According to GGA-PBE, MgZr11Si8 (P4/m, tetragonal) has a crystallographic density Dx of 5.584 g/cm³, an average nearest-neighbor distance of 2.639 Å, an a-axis length of 7.071 Å, a unit cell dimension c of 7.449 Å and an average first-shell bond length around the Zr site of 2.850 Å.

At the GGA-PBEsol level, LaScAl2O6 (Fm-3m, cubic) shows a crystallographic density Dx of 5.476 g/cm³, an average nearest-neighbor distance of 2.003 Å, an a-axis length of 7.398 Å and an average nearest-neighbor distance at the 12-coordinate Sc site of 2.616 Å.

At the GGA-PBE level, GdGa2AlO6 (Cm) (at 3 GPa) shows a crystallographic density Dx of 5.630 g/cm³, an average nearest-neighbor distance of 1.887 Å and an average nearest-neighbor distance at the 6-coordinate Gd site of 2.305 Å.

At the GGA-PBEsol level, wolframite-type ScNbO4 (P2/c) shows a crystallographic density Dx of 4.844 g/cm³, an average nearest-neighbor distance of 1.940 Å, an a-axis length of 4.812 Å, a unit-cell edge length b of 5.667 Å, a unit cell dimension c of 5.076 Å and a conventional-cell β of 91.16 °.

According to PBE+D3(BJ), TaSTe (R3m, rhombohedral) has a crystallographic density Dx of 8.594 g/cm³, an average nearest-neighbor distance of 2.575 Å, an a-axis length of 3.467 Å, a unit cell dimension c of 18.97 Å and an average nearest-neighbor distance at the 6-coordinate Ta site of 2.631 Å.

At the r²SCAN level, LuAlSi2O7 (C2/c, monoclinic) shows a crystallographic density Dx of 4.944 g/cm³, an average nearest-neighbor distance of 1.695 Å, an a-axis length of 9.784 Å, a unit-cell edge length b of 8.462 Å, a unit cell dimension c of 6.558 Å and a conventional-cell β of 113.7 °.

According to GGA-PBEsol, BaCaTi2O6 (P4/mmm, tetragonal) has a crystallographic density Dx of 5.108 g/cm³, an average nearest-neighbor distance of 2.099 Å, an a-axis length of 3.918 Å, a unit cell dimension c of 7.817 Å and an average nearest-neighbor distance at the 12-coordinate Ca site of 2.718 Å.

At the GGA-PBE level, LaIr5 (P6/mmm) shows a crystallographic density Dx of 16.80 g/cm³, an average nearest-neighbor distance of 2.740 Å, an a-axis length of 5.382 Å, a unit cell dimension c of 4.334 Å and an average first-shell bond length around the Ir site of 2.674 Å. As measured, LaIr5 (P6/mmm) has a = 5.385, c = 4.213 Å (diffraction).

According to GGA-PBE, Sr2ZrHfO6 (Amm2, orthorhombic) has a crystallographic density Dx of 6.237 g/cm³, an average nearest-neighbor distance of 2.184 Å, an a-axis length of 8.308 Å, a unit-cell edge length b of 5.872 Å, a unit cell dimension c of 5.905 Å and an average nearest-neighbor distance at the 4-coordinate Hf site of 2.059 Å.

At the LDA level, MgZnO2 (P3m1, trigonal) shows a crystallographic density Dx of 4.453 g/cm³, an average nearest-neighbor distance of 1.943 Å, an a-axis length of 3.220 Å, a unit cell dimension c of 5.052 Å and a minimum distance from Zn to any other atom of 1.945 Å.

According to r²SCAN, NbAs (I4_1md, tetragonal) has a crystallographic density Dx of 7.925 g/cm³, an average nearest-neighbor distance of 2.624 Å, an a-axis length of 3.457 Å, a unit cell dimension c of 11.77 Å and an average nearest-neighbor distance at the 6-coordinate As site of 2.627 Å. As measured, it has a density of 7.93 g/cm³ (tetragonal) and a = 3.454, c = 11.684 Å (tetragonal, powder, 300 K, synchrotron XRD).

According to GGA-PBEsol, HfSnSi2O8 (I-4) has a crystallographic density Dx of 6.871 g/cm³, an average nearest-neighbor distance of 1.737 Å, an a-axis length of 4.699 Å, a unit cell dimension c of 10.54 Å and an average nearest-neighbor distance at the 8-coordinate Sn site of 2.197 Å.

At the GGA-PBEsol level, MgLa6Zn (P4/mmm, tetragonal) shows a crystallographic density Dx of 6.369 g/cm³, an average nearest-neighbor distance of 3.443 Å, an a-axis length of 4.938 Å, a unit cell dimension c of 9.873 Å and an average nearest-neighbor distance at the 12-coordinate Zn site of 3.448 Å.

According to GGA-PBE, antifluorite K2Te (+0.5% biaxial strain in the (110) plane) has a crystallographic density Dx of 2.429 g/cm³, an average nearest-neighbor distance of 3.569 Å, a shortest bond length from Te to its first coordination sphere of 3.569 Å, a longest Te bond length in the first coordination shell of 3.582 Å and an εzz (z normal to the (110) plane) of -0.396 %. As measured, unstrained K2Te (fluorite, Fm-3m) has a density of 2.52 g/cm³ (pycnometric).

At the GGA-PBE level, La2AlFeO6 (P4/mmm, tetragonal) shows a crystallographic density Dx of 6.715 g/cm³, an average nearest-neighbor distance of 2.066 Å, an a-axis length of 3.825 Å, a unit cell dimension c of 7.719 Å and an average nearest-neighbor distance at the 6-coordinate Al site of 1.907 Å.

According to GGA-PBEsol, fcc Hf has a crystallographic density Dx of 13.69 g/cm³, an average nearest-neighbor distance of 3.128 Å, an a-axis length of 4.424 Å and an average nearest-neighbor distance at the 12-coordinate Hf site of 3.128 Å. Experimentally, Hf (hcp, P63/mmc) has a density of 13.2 g/cm³.